DFT results

At the r²SCAN+rVV10 level, La1 S3 V1 (Pnma) shows a volume of 19.7 Å³/atom. At the r²SCAN+rVV10 level, Cl2 Mg1 O2 Sr2 (C2/m) shows a volume of 19.8 Å³/atom. According to r²SCAN+U, Cs5Ni2Au3O10 (P1) has a volume of 24.6 Å³/atom. In the lab, VO2 (P21/c) shows a volume of 9.79 Å³/atom (diffraction). At the r²SCAN+U level, VO2 (Fd-3m) shows a volume of 22.7 Å³/atom. According to r²SCAN+rVV10, ordered In$_{0.75}$Ga$_{0.25}$Br (Pm) has a volume of 30.1 Å³/atom. According to optB86b-vdW, Ti2CuAg (Pmma) has a volume of 15.7 Å³/atom. According to HSEsol, NaMg2AlTe4 (Pmn21) has a volume of 33.5 Å³/atom. At the r2SCAN meta-GGA level, Mg2 N3 Nb1 (Cc) shows a volume of 10.5 Å³/atom. At the r2SCAN meta-GGA level, CeCo2P2 (P4/nmm) shows a volume of 14.2 Å³/atom. According to r2SCAN meta-GGA, KHgSb (P63/mmc) has a volume of 34.6 Å³/atom. At the r2SCAN meta-GGA level, Cu3 K8 O8 (C2/m) shows a volume of 20.2 Å³/atom. At the r²SCAN+U+rVV10 level, Hg2MnI6 (P2/c) shows a volume of 40.2 Å³/atom. According to r²SCAN+U, LiNi2FeO4 (P4/mmm) has a volume of 8.8 Å³/atom. According to r²SCAN+U, Fe1 O4 Rb2 (Pnma) has a volume of 18.2 Å³/atom. In experiments on Os (P63/mmc), the volume is 13.98 Å³/atom (diffraction). According to r2SCAN meta-GGA, Os (P63/mmc) has a volume of 14.0 Å³/atom. At the r2SCAN meta-GGA level, Au1 Ga1 Li1 Mn1 (F$\bar{4}$3m) shows a volume of 15.0 Å³/atom. At the GGA-PBE level, Ho1 Ni1 Si1 (Pnma) shows a volume of 16.9 Å³/atom. According to r²SCAN+rVV10, Co1 Sb4 U2 (P$\bar{4}$m2) has a volume of 24.6 Å³/atom. At the r2SCAN meta-GGA level, Mn2 Sb3 V1 (P6$_{3}$22) shows a volume of 21.6 Å³/atom. Experimentally, CuSO4·H2O (P-1) has a volume of 9.69 Å³/atom (100 K, diffraction). According to GGA-PBE, poitevinite (CuSO$_{4}$·H$_{2}$O) has a volume of 10.5 Å³/atom. According to HSEsol, Cd1 K1 P1 (Pnma) has a volume of 23.1 Å³/atom. According to r2SCAN meta-GGA, Cs1 Na1 Sn1 Te2 (I$\bar{4}$m2) has a volume of 41.4 Å³/atom. According to r²SCAN+U, F6 Mo3 Rb1 (C2/m) has a volume of 20.4 Å³/atom. According to r2SCAN meta-GGA, B1 Co2 Mn2 (Ibam) has a volume of 10.7 Å³/atom.